Ba2B3S6Br (P-1, triclinic) by hybrid DFT (HSE06) (remark: without LO-TO splitting) => top zone-centre optical mode 966 cm-1
SrNpN3 (Ibam, orthorhombic) by DFT (r2SCAN) (remark: without LO-TO splitting) => top zone-centre optical mode 838 cm-1
ZnTiF6 (Fm-3m, cubic) by DFT (r2SCAN) (remark: without LO-TO splitting) => top zone-centre optical mode 682 cm-1
InTeBr (P21/c) by r2SCAN+rVV10 (remark: without LO-TO splitting) => top zone-centre optical mode 213 cm-1
La2MgSnO6 (P2_1/c, monoclinic) by DFT (r2SCAN) (remark: without LO-TO splitting) => top zone-centre optical mode 655 cm-1; vs expt.: highest zone-centre phonon = 668.6 cm⁻¹ (powder, Raman)
ordered K0.25Na0.75AlSiO4 (I-4, tetragonal) by DFT (r2SCAN) (remark: without LO-TO splitting) => top zone-centre optical mode 1085 cm-1
ordered Sn0.5Si0.5 (P6_3mc, hexagonal) by HSE06+D3 (remark: without LO-TO splitting) => top zone-centre optical mode 369 cm-1
PbSi2O6 (C2, monoclinic) by DFT (r2SCAN) (remark: without LO-TO splitting) => top zone-centre optical mode 1070 cm-1
La2Zr3O9 (P-1, triclinic) by DFT (r2SCAN) (remark: without LO-TO splitting) => top zone-centre optical mode 742 cm-1
ordered Cs0.5K0.5ScO2 (Pm, monoclinic) by DFT (r2SCAN) (remark: without LO-TO splitting) => top zone-centre optical mode 526 cm-1
LiNbO3-type MgTiO3 (R3c) by hybrid DFT (HSE06) (remark: without LO-TO splitting) => top zone-centre optical mode 816 cm-1; vs expt.: MgTiO3 (R-3): highest zone-centre phonon = 714 cm⁻¹ (powder, 293 K, Raman spectroscopy)
pseudobrookite Sc2TiO5 by DFT (r2SCAN) (remark: without LO-TO splitting) => top zone-centre optical mode 780 cm-1